Simulation summary

Within GGA-PBEsol, Ba5Pd4As4 [I-4m2] is found to have a ρ of 6.77 g/cm^3 and a total DOS at the Fermi energy of 0.47 per eV per atom. Within r²SCAN, Tb₂ThNi₂ [#12] (remark: 4f moments left out) is found to have a highest magnetic moment on any atom of 0.11 μB, a magnetization of 0.06 T and a Fermi-level spin polarization magnitude of 20 %. ThScSb [I4/mmm] was studied in r²SCAN+rVV10, where its ρ equals 8.12 g/cm^3, its cohesive energy of the solid equals 5.28 eV atom⁻¹ and its total DOS at the Fermi energy equals 0.79 per eV per atom. A (100)-oriented surface of ytterbium telluride [#225] was studied in r²SCAN+rVV10, where its surface energy σ equals 0.6 J/m^2. Sm₂YbCF₄ [#166] was studied in r²SCAN (remark: 4f moments left out; the magnetic order is undecided), where its highest magnetic moment on any atom equals 0.25 μB, its magnetization equals 0.02 T, its Fermi-level spin polarization magnitude equals 80 % and its ferromagnetic stabilization energy relative to the lowest competing magnetic order equals 1 meV per magnetic atom. Nb₂CCl₂ [#166] was studied in rev-vdW-DF2, where its sliding barrier ΔE_slide equals 1.06 meV/Å² and its sliding barrier ΔE_slide (larger value if there are two inequivalent gaps) equals 1.06 meV/Å². Measurements on LaWN3 (R3c) find a band gap of 1.2 eV (powder). LaWN3 [R3c] was studied in HSE, where its calculated energy band gap equals 2.0 eV. Within r²SCAN+rVV10, Ce₂ReN₃ [#71] is found to have a cell volume per atom of 14 A^3/atom. KAs₄O₆Cl [#42] was studied in HSE, where its calculated energy band gap equals 2.2 eV. CuAlTe2 [I-42d] was studied in r²SCAN+D4, where its ΔHf equals -0.4 eV atom⁻¹. Ac8(AsO3)7(AsO4) [Pm] was studied in r²SCAN, where its ρ equals 7.50 g/cm^3, its formation energy ΔEcp relative to the most competing phases equals 25 meV atom⁻¹ and its cohesive energy of the solid equals 5.66 eV atom⁻¹. Experimentally, Ca4SiN4 (P21/c) has a volume of 15.05 Å³/atom (293 K, diffraction). Ca₄SiN₄ [#218] (spin-restricted) was studied in r²SCAN, where its cell volume per atom equals 14 A^3/atom. WC/HfO₂ (2.6 nm)/SiO₂ (0.7 nm) with 2 Re in the contact plane was studied in drift-diffusion with the PBEsol/HSE06 barrier, where its VT equals 0.268 V and its channel sheet carrier density equals 5.66 10¹²/cm². Within GGA-PBE, CaCo2Ge2 [I4/mmm] (no spin) is found to have a cell volume per atom of 16 A^3/atom. NC–Si–Si–H dimers at +1.5% strain was studied in VASP (PBE, half hole), where its ΔBE(N 1s) equals -1.08 eV. Within VASP (PBEsol with hybrid band edges), a sample of SnS grown at 200 °C (anion share 1) with 10^19.43 Na and 10^20.7 Ge dopant atoms per cubic centimeter (remark: an upper limit) is found to have a log₁₀(compensating charge density/cm⁻³) of 12. CdTa(BF₄)F₆ [#14] was studied in r²SCAN, where its ΔHf equals -3.2 eV atom⁻¹. A (112)-oriented surface of LaIrGe [#109] was studied in r²SCAN+rVV10, where its surface energy σ equals 1.3 J/m^2. F|Ge2|H with 15×10¹² electrons per cm² was studied in our DFT code (LDA, rigid bands), where its bandgap Stark shift equals 21 meV. Within GGA-PBE, the (112) surface of ThGa2 [I41/amd] is found to have a WF of 3.9 eV. NaTmS2 [R-3m] was studied in r²SCAN (remark: 4f moments left out), where its magnetization M equals 0.0 μ_B/atom. CuGa₂ [#225] was studied in r²SCAN, where its ρ equals 7.09 g/cm^3, its cohesive energy of the solid equals 3.29 eV atom⁻¹ and its total DOS at the Fermi energy equals 0.29 per eV per atom. Ca₂MgH₆ [#164] was studied in r²SCAN, where its cell volume per atom equals 10 A^3/atom. Within HSE, TlCdAsS₃ [#12] is found to have a calculated smallest valence-to-conduction band separation at the same k-point of 2.45 eV.